Crystal, Symmetry, Case, Theory, Remark, Result, lab value
CoIrMn₂Ge₂, "P6̄m2, No. 187", -, PBE, -, net spin moment 0.98 μB per atom, -
Hf₂BiLiO₆, "C2/m, No. 12", -, MACE-MPA-0+D3(BJ) (machine-learned potential), -, atomic volume 15.3 Å^3/atom, -
Ca2ZrTiO6, P4/mmm, -, PBEsol, -, enthalpy of formation -3.16 eV/atom, -
HfTi6C7, R-3m, -, PET-OMat-S (machine-learned potential), -, bulk elastic modulus 239 GPa, -
TaMo3Te8, -, sheet, r2SCAN+rVV10, -, workfunction 5.11 eV, -
ZrSiO₄, "I4₁md, No. 109", -, PBEsol, -, crystal density 4.928 g/cm^3; mean nearest-neighbour (NN) spacing 1.806 angstrom; lattice parameter a 6.396 angstrom; lattice parameter c 6.040 angstrom; average nearest-neighbor distance at the 6-coordinate Zr site 2.074 angstrom, "ZrSiO4 (zircon, I41/amd): density = 4.68 g/cm³ (298 K, approximate)"
Ru₄Ge₃Si, "R3, No. 146", -1% (0001) biaxial strain, PBEsol, -, atomic volume 13.6 Å^3/atom, -
LiOH, "P4/nmm, No. 129", +1% (001) biaxial strain, LDA, -, effective mass of electrons 0.67 m0, -
HfZrCN, "R3m, No. 160", -, LDA, -, atomic volume 11.8 Å^3/atom, -
MgPbLi₂P₂O₈, "P3̄, No. 147", +1.6% [112̄0] uniaxial strain, CHGNet 0.3.0 (machine-learned potential), -, atomic volume 11.3 Å^3/atom, -
Pt₃Sb, "I4/mmm, No. 139", shear strain of +1.5% between the [100] and [001] directions, PBE, doubtful: the cell may not be fully relaxed, strain energy 0.518 meV/atom; τ 0.647 GPa, -
Sr4CuCrO6, Cmcm, -, r²SCAN, -, net spin moment 0.00 μB per atom, -
MoW₃O₁₂, "I4mm, No. 107", -0.8% [001] uniaxial strain, r²SCAN, -, strain energy 0.542 meV/atom; applied uniaxial stress (σ > 0 for tension) -1.252 GPa, -
GaFe₃O₆, "R3, No. 146", -1% (0001) biaxial strain, mBJ, -, net spin moment 0.50 μB per atom, -
Al₄Ni₃Pt, "Pm, No. 6", +2% [010] uniaxial strain, SevenNet-0 (machine-learned potential), -, atomic volume 12.9 Å^3/atom, -
ZrVC₂, "P4/mmm, No. 123", -, MACE-MPA-0 (machine-learned potential), -, elastic modulus C44 126.9 GPa; Poisson's ratio (Voigt–Reuss–Hill average) 0.243; longitudinal sound velocity v_l (polycrystalline) 8.493 km/s; transverse elastic wave velocity in the polycrystal 4.950 km/s; Debye temperature from elastic constants 731.8 K, -
Ta₂WHfSi₄, "Pm, No. 6", -, LDA, -, calculated E_gap 0.00 eV, -
HgCdSe₂, "P4̄m2, No. 115", -0.5% (001) biaxial strain, PBEsol0, -, calculated E_gap 0.89 eV, -
kalsilite (AlKSiO₄), "P6₃, No. 173", "+2% (0001) biaxial strain, out-of-plane dimension fixed", HSE06@PBE, -, calculated E_gap 6.15 eV, -
Ga₄TeSeS₂, "P3m1, No. 156", -0.8% (0001) biaxial strain, PBE+D3(BJ), -, lattice parameter a 3.744 angstrom; lattice parameter c 15.90 angstrom; crystal density 4.726 g/cm^3; mean nearest-neighbour (NN) spacing 2.444 angstrom; smallest first-neighbour distance of selenium 2.475 angstrom; distance from Se to its farthest first-shell neighbor 2.475 angstrom, -
hexagonal ZnSe, -, -0.5% [0001] uniaxial strain, PBEsol, -, atomic volume 22.3 Å^3/atom, unstrained ZnSe (P63mc): volume = 22.39 Å³/atom (diffraction)
AlCo₂CuO₄, "C2/m, No. 12", 12 GPa, PET-OMAD-S (machine-learned potential), -, atomic volume 9.2 Å^3/atom, -
In₃P₂As, "Cc, No. 9", +0.5% [001] uniaxial strain, PBE0@PBE, -, calculated lowest direct bandgap 1.574 eV, -
Al₂BiScO₆, "R3, No. 146", +1.6% [11̄00] uniaxial strain, RPBE, -, calculated E_gap 3.00 eV, -